At the r²SCAN level, LaRu2P2 (space group I4/mmm) shows an electrical resistivity at 300 K of 44.0 μΩ·cm. Experimentally, it has a resistivity of 110 μΩ cm (in the basal plane, 300 K, as recorded in the Material Properties Open Database).

According to phonons alone in r2SCAN, at 300 K, WRh3 (space group P63/mmc) has an electron λ_mfp (300 K, r2SCAN) of 6.6 nm.

At the GGA-PBEsol level, ruthenium iridium phosphide (RuIrP) (space group F-43m) (wavelength: 450, thickness: 10) shows a metric chroma (C*) of 15, a solar absorption efficiency of a flat surface of 28 %, a visible light transmittance of a film 10 nm thick of 45 %, a hyperbolic bandwidth of 0.00 eV and a reflectance difference between polarizations at 450 nm of 0 points.

At the r²SCAN level, Ta4Ni4GeSi3 (space group Pm) shows a crystal density of 11.49 g/cc, a signed distance to the hull of all other phases (positive above) of -1 meV atom⁻¹, a cohesion energy of 6.34 eV/atom and an electronic density of states at the Fermi level N(E_F) of 0.51 per eV per atom.

According to r²SCAN, zinc-blende ZnS (space group F-43m) has an electron band mass of 0.20 m0. In experiments on it, the electron mass is 0.2 m_e (infrared cyclotron resonance in pulsed fields).

According to r2SCAN+rVV10, KBr3 (potassium tribromide) (space group Pa-3) has a volume per atom of 33.3 A^3/atom.

According to r²SCAN, calcium cobalt platinum oxide (CaCo2PtO6) (space group C2/m) has an E_form of -1.55 eV/atom.

At the r²SCAN level, CsHfO(BO3) (space group P-62m) shows a net spin moment of 0.00 μB per atom.

According to r2SCAN+rVV10, averaged at 300 K, CaInTeI2 (space group P-3m1) has an average effective mass of holes of 3.26 m0.

According to r²SCAN, lead phosphide (PbP) (space group Pmma) has a net spin moment of 0.00 μB per atom.

According to GGA-PBEsol, YZn2Al intermetallic (space group Fm-3m) has a phonon-limited electrical resistivity at 300 K in the lowest-resistivity direction of 23.18 μΩ·cm, a maximum-to-minimum directional resistivity ratio of 1.00, a phonon contribution to the electrical resistivity at 77 K (Ziman formula) of 4.68 μΩ·cm, a temperature coefficient of resistivity (TCR) due to electron-phonon scattering at 300 K of 0.35 % per K, a Drude scattering time τ at 300 K of 10.7 fs and a DFT-PBEsol intraband plasma frequency of 4.45 eV.

According to G0W0@r2SCAN (with r2SCAN's spin-orbit coupling added), KGeIO6 (space group P312) has a theoretical lowest direct energy gap at the G0W0 level including spin–orbit interaction of 5.84 eV and a theoretical energy difference between the lowest direct and fundamental quasiparticle gaps (G₀W₀ including spin–orbit coupling) of 0.13 eV.